crystal  symmetry  method  atomic volume [Å3/atom]  experiment
S₁₄Se₁₀Te₆W₁₅  #174  HSE06+D3  19.4  -
Ag₂Mo₃O₉  #164  r²SCAN  12.3  -
CMgZn  #216  r²SCAN  12.1  -
Si₄TiV  #22  r²SCAN  13.2  -
Ag4ZnP12  P21/c  r²SCAN  18.8  -
AsCu₂Hg₂I₃  #115  r²SCAN  30.9  -
hafnium germanate (HfGeO₄)  #65  r²SCAN  10.9  HfGeO4 (I41/a): volume 10.34 Å³/atom (diffraction)
IrNiSi  #62  r²SCAN  12.1  -
B19 IrW  -  r²SCAN  14.9  volume 14.78 Å³/atom (diffraction)
CsCu₂NbTe₄  #40  r²SCAN+rVV10  32.0  -
Ru₄SnTa₂Zn  #166  HSE06  15.1  -
Ag6Cd3Sb4Se9S3  R3  r²SCANh  27.6  -
As₂BaCd₂  #139  HSEsol  25.6  -
Au₁₅Cu₃₀K₈Na₆  #123  r²SCAN  18.3  -
AlBCs₂O₈Ti₂  #33  r²SCAN  17.2  -
MgMoO4  I4132  r²SCAN+U  14.2  MgMoO4 (C2/m): volume 13.23 Å³/atom (293 K, diffraction)
Nd₃SrTe₄  #166  r²SCAN  33.3  -
AsGaLiSeSi₃Zn  #166  r²SCAN  20.6  -
Cd₃InS₄  #121  PBEsol  25.8  -
Rb2Hg2ZnSnSb4  P21212  HSE06  37.7  -
Li4B3C5  Pmm2  r²SCAN  7.3  -
Mg₃S₄V  #221  r²SCAN  17.3  -
GeI₃PSb₂Te  #160  rev-vdW-DF2  32.2  -
O₆Sb₂Tl  #136  r²SCAN  13.2  -